Calculated properties

Compound, Space group, System, Theory, Remark, Highest optical phonon frequency at Γ [cm^-1], measured
TlCd2BO3BrCl, R3, -, PBEsol, without LO-TO splitting, 1235, -
WO3, Pm-3m, "[001], [110] shear strain component = +4.5%", PBEsol, without LO-TO splitting, 613, -
Hf3TiN3, R3m, -, SevenNet-0 (machine-learned potential), without LO-TO splitting, 565, -
SrSiN2, I-42d, lattice fixed to that of SrGeN2, HSE06, without LO-TO splitting, 876, -
MgCu2GeTe4, I-42m, -, r2SCAN, without LO-TO splitting, 262, -
GaSeCl, P21/m, -, r²SCAN+D3(BJ), without LO-TO splitting, 425, -
GaP, I4/m, pressure: 1 GPa, PET-MAD-S 1.6 (machine-learned potential), without LO-TO splitting, 355, GaP (F-43m) at ambient pressure: highest zone-centre phonon 364.8 cm⁻¹ (far-infrared ellipsometry)
Ca2Rh3As, R-3m, -1% biaxial strain in the (0001) plane, r2SCAN, without LO-TO splitting, 276, -
Au3Ag, Pmm2, pressure: 4.5 GPa, EAM (force field), without LO-TO splitting, 162, -
Zr2S, P63/mmc, -0.75% uniaxial strain along [0001], HSEsol, without LO-TO splitting, 345, -
Al5N2As3, R3m, at 3 GPa, PBEsol, without LO-TO splitting, 702, -
W2B, I4/mcm, "+4.5% uniaxial strain along [100], other dimensions held", PBEsol, without LO-TO splitting, 550, -
YTaO4, I41/amd, -, PBEsol, without LO-TO splitting, 920, "YTaO4 (C2/c): highest zone-centre phonon 825 cm⁻¹ (powder, Raman at room temperature)"
B2Ga4As3Sb3, P3m1, -, r2SCAN, without LO-TO splitting, 591, -
AlGe2Sb, I-42d, +1.6% biaxial strain in the (001) plane, PBEsol, without LO-TO splitting, 348, -
Sr2SnO4, P21/m, -, PBEsol, without LO-TO splitting, 695, -
GaCl, Cmcm, -, r²SCAN+D3(BJ), doubtful: it relaxed to a cell whose proportions differ from the given one's by over 8%; without LO-TO splitting, 334, -
AlB2-type ScB2, -, (0001)-plane biaxial strain: +1.6%, LDA, without LO-TO splitting, 740, -
LaZrPt2Ge2, P-3m1, -, PBEsol, without LO-TO splitting, 220, -
BaTe3, Cmcm, -, r2SCAN, without LO-TO splitting, 188, -
Cd7S5SeTe, R3m, -, MACE-MPA-0 (machine-learned potential), without LO-TO splitting, 243, -
PdSbAs, Pmn21, +1.6% biaxial strain in the (001) plane, HISS, without LO-TO splitting, 238, -
Ti2Sn3C5, P3m1, -, r2SCAN, without LO-TO splitting, 726, -
BaPbO3, R3m, -, r2SCAN, without LO-TO splitting, 566, -
Rb2LiScF6, Fm-3m, lattice fixed to that of Rb2LiGaF6, N12, without LO-TO splitting, 520, -
Ti2SnO6, P-31m, -, MACE-MPA-0 (machine-learned potential), without LO-TO splitting, 712, -
V3Mo5, P4/mmm, -0.5% biaxial strain in the (001) plane, SevenNet-0 (machine-learned potential), without LO-TO splitting, 222, -
TaIr, P4/mmm, +1% [100] uniaxial strain, HSE06, without LO-TO splitting, 177, -
SrMg2H6, P-31m, "-2.25% biaxial strain in (11-20), no Poisson relaxation", LDA, without LO-TO splitting, 1396, -
NbInGa, Cmcm, -, PBEsol, without LO-TO splitting, 231, -
Y6Co4NiPd, I4/mmm, -1.2% [100] uniaxial strain, PBEsol, without LO-TO splitting, 201, -
NaInSnO4, I-4, lattice fixed to that of NaInGeO4, PBEsol, without LO-TO splitting, 713, -